MACE-MPA-0 (machine-learned potential) predicts that hexagonal lithium barium phosphide (LiBaP) (No. 189) (+0.8% (0001) biaxial strain) has a V/N of 25.9 Å3/atom.
MACE-MPA-0 (machine-learned potential) predicts that tetragonal SrLaGaO$_4$ (strontium lanthanum gallate) (No. 107) has a V/N of 13.6 Å3/atom.
r2SCAN predicts that L12 FeNi$_3$ (No. 221) has a V/N of 10.9 Å3/atom. Experimentally, it has a volume of 11.14 Å³/atom (diffraction).
PBE predicts that tetragonal ordered W$_{0.75}$Mo$_{0.25}$Ge$_{0.25}$Si$_{1.75}$ (No. 107) (+3% (110) biaxial strain) has a V/N of 14.5 Å3/atom.
BLYP gives trigonal Mg$_2$Zn$_4$S$_3$Se$_3$ (No. 156) a V/N of 24.3 Å3/atom.
PET-OMat-S (machine-learned potential) predicts that monoclinic Ta$_3$W$_4$Ag intermetallic (No. 6) (at 15 GPa) has a V/N of 16.0 Å3/atom.
rSCAN gives tetragonal lead zirconium titanium oxide (Pb$_3$ZrTi$_2$O$_9$) (No. 123) a V/N of 12.9 Å3/atom.
r2SCAN predicts that rock-salt BaSe (Fm-3m) has a V/N of 36.7 Å3/atom. As measured, it has a volume of 35.94 Å³/atom (diffraction).
PBE+D3(BJ) predicts that ReSSe (P-3m1) has a V/N of 17.9 Å3/atom.
revPBE+D3(BJ) gives tetragonal ordered Mg$_{0.5}$Zn$_{0.5}$O (No. 123) (-2.25% (100) biaxial strain) a V/N of 9.4 Å3/atom.
PET-OMat-S (machine-learned potential) gives BiSbSTe2 (R3m) a V/N of 30.2 Å3/atom.
PBE gives trigonal tungsten molybdenum chromium nitride (W$_2$MoCrN$_4$) (No. 156) (+1% (10$\bar{1}$0) biaxial strain) (remark: doubtful) a V/N of 9.9 Å3/atom.
PET-OMat-S (machine-learned potential) gives tetragonal Mn (manganese) (No. 139) (at 6 GPa) a V/N of 10.6 Å3/atom. When Mn (I-43m) at ambient pressure is measured, the volume is 12.20 Å³/atom (diffraction).
PBE gives rhombohedral ordered Ta$_{0.25}$Nb$_{0.75}$Co$_2$ (No. 160) a V/N of 12.6 Å3/atom.
PBE+D3(BJ) gives NbW2MoS8 (P3m1) (-0.8% biaxial strain in the (0001) plane) a V/N of 17.4 Å3/atom.
PBE predicts that InAgSi2O6 (I-42m) (at 12 GPa) has a V/N of 9.1 Å3/atom.
PBEsol predicts that orthorhombic hafnium molybdenum nitride (HfMoN$_2$) (No. 58) (under uniaxial strain of -1% in the [010] direction) has a V/N of 10.7 Å3/atom.
MACE-MPA-0 (machine-learned potential) predicts that MnSnN2 (C2/m) (+1.6% biaxial strain in the (010) plane) has a V/N of 12.2 Å3/atom.
rVV10 gives tetragonal ordered Ge$_{0.75}$Si$_{0.25}$ (No. 115) a V/N of 23.2 Å3/atom.
GFN1-xTB (tight binding) gives beta-gallium oxide (under uniaxial strain of +2% in the [010] direction) a V/N of 11.3 Å3/atom. Experimentally, unstrained Ga2O3 (C2/m) has a volume of 10.44 Å³/atom (273 K, diffraction).
revPBE predicts that monoclinic zirconium molybdenum oxide (ZrMoO$_5$) (No. 6) has a V/N of 14.3 Å3/atom.
PET-MAD-S 1.6 (machine-learned potential) gives orthorhombic PbSnO$_3$ (lead metastannate) (No. 38) (+0.75% (010) biaxial strain) a V/N of 14.0 Å3/atom. When unstrained PbSnO3 (Fd-3m) is measured, the volume is 15.39 Å³/atom (diffraction).
CHGNet 0.3.0 (machine-learned potential) predicts that monoclinic HfGeSiO$_6$ (No. 3) has a V/N of 18.3 Å3/atom.
r2SCAN predicts that trigonal mercury tin sulfide (Hg$_2$SnS$_3$) (No. 164) has a V/N of 21.9 Å3/atom.
MACE-MPA-0 (machine-learned potential) gives monoclinic Ga$_6$PNAs$_3$Sb (No. 8) (-1% (010) biaxial strain) a V/N of 21.5 Å3/atom.
revPBE gives cubic Au$_2$Pb intermetallic (No. 227) (+2% (001) biaxial strain) a V/N of 23.2 Å3/atom. When unstrained Au2Pb (Fd-3m) is measured, the volume is 20.75 Å³/atom (diffraction).
Vashishta (force field) predicts that 2H-silicon carbide (-0.75% (0001) biaxial strain) has a V/N of 10.1 Å3/atom. Experimentally, unstrained SiC (P63mc) has a volume of 10.34 Å³/atom (diffraction).
PBE gives orthorhombic niobium tungsten oxide (NbWO$_4$) (No. 65) a V/N of 11.6 Å3/atom.
r2SCAN+D3(BJ) gives β-gallium(II) sulfide (No. 194) (+3% (0001) biaxial strain) a V/N of 22.5 Å3/atom. In the lab, unstrained GaS (P63/mmc) shows a volume of 21.57 Å³/atom (diffraction).
SevenNet-l3i5 (machine-learned potential) predicts that tetragonal barium calcium arsenide (BaCaAs) (No. 139) has a V/N of 33.4 Å3/atom.
LDA gives orthorhombic CrO$_3$ (chromium trioxide) (No. 40) (+1.6% (010) biaxial strain) a V/N of 12.8 Å3/atom. In experiments on unstrained CrO3 (Ama2), the volume is 14.71 Å³/atom (diffraction).
PET-OMat-S (machine-learned potential) predicts that orthorhombic In$_2$AlP$_2$Sb (No. 44) has a V/N of 27.5 Å3/atom.